Simulation summary

Eu3MgSi2O8 (space group P21/c); r2SCAN (remark: the magnetic order is undecided); max. atomic moment 6.78 μ_B; spontaneous magnetization 1.37 T
TlCrSnS4 (space group P2/m); r²SCAN+rVV10; max. atomic moment 2.75 μ_B; spontaneous magnetization 0.00 T; energy gain of the FM state over the most stable alternative spin configuration -20 meV per magnetic atom
Sr4Nb3O9 (space group Immm); r²SCAN+rVV10 (remark: the magnetic order is undecided); max. atomic moment 0.44 μ_B; spontaneous magnetization 0.00 T; modulus of the electron spin polarization P(E_F) 0.0 %; energy gain of the FM state over the most stable alternative spin configuration 0.0 meV per magnetic atom
antiperovskite Ce3AlN; r2SCAN (remark: the magnetic order is undecided); max. atomic moment 0.77 μ_B; spontaneous magnetization 0.26 T; modulus of the electron spin polarization P(E_F) 58 %; energy gain of the FM state over the most stable alternative spin configuration 0.0 meV per magnetic atom
Ca2CuN2 (space group I4/mmm); r2SCAN (remark: the magnetic order is undecided); max. atomic moment 0.27 μ_B; spontaneous magnetization 0.15 T; modulus of the electron spin polarization P(E_F) 80 %; energy gain of the FM state over the most stable alternative spin configuration 3 meV per magnetic atom
La3Y3Al2 (space group P-6m2); r2SCAN (remark: the magnetic order is undecided); max. atomic moment 0.15 μ_B; spontaneous magnetization 0.00 T; modulus of the electron spin polarization P(E_F) 0.0 %; energy gain of the FM state over the most stable alternative spin configuration -3 meV per magnetic atom
TlNi2S2 (space group I4/mmm); r2SCAN; max. atomic moment 0.53 μ_B; spontaneous magnetization 0.00 T; modulus of the electron spin polarization P(E_F) 0.0 %; energy gain of the FM state over the most stable alternative spin configuration -8 meV per magnetic atom
SrCrF6 (space group P-1); r²SCAN+U (remark: the magnetic order is undecided); max. atomic moment 1.62 μ_B; spontaneous magnetization 0.24 T; energy gain of the FM state over the most stable alternative spin configuration 0.0 meV per magnetic atom
HfAu2 (space group I4/mmm); r2SCAN (remark: the magnetic order is undecided); max. atomic moment 0.09 μ_B; spontaneous magnetization 0.04 T; modulus of the electron spin polarization P(E_F) 27 %; energy gain of the FM state over the most stable alternative spin configuration 3.9 meV per magnetic atom
MgCoB (space group Pnma); r2SCAN (remark: the magnetic order is undecided); max. atomic moment 0.27 μ_B; spontaneous magnetization 0.00 T; modulus of the electron spin polarization P(E_F) 0.0 %; energy gain of the FM state over the most stable alternative spin configuration -1 meV per magnetic atom
ScRh2Sn (space group Fm-3m); r2SCAN; max. atomic moment 0.35 μ_B; spontaneous magnetization 0.13 T; modulus of the electron spin polarization P(E_F) 21 %; energy gain of the FM state over the most stable alternative spin configuration 12 meV per magnetic atom
C15 HfFe2 (space group Fd-3m); r2SCAN; max. atomic moment 2.46 μ_B; spontaneous magnetization 0.99 T; modulus of the electron spin polarization P(E_F) 5 %; energy gain of the FM state over the most stable alternative spin configuration 116 meV per magnetic atom; vs experimental value: net moment = 1.12 μB/atom (at 4.2 K)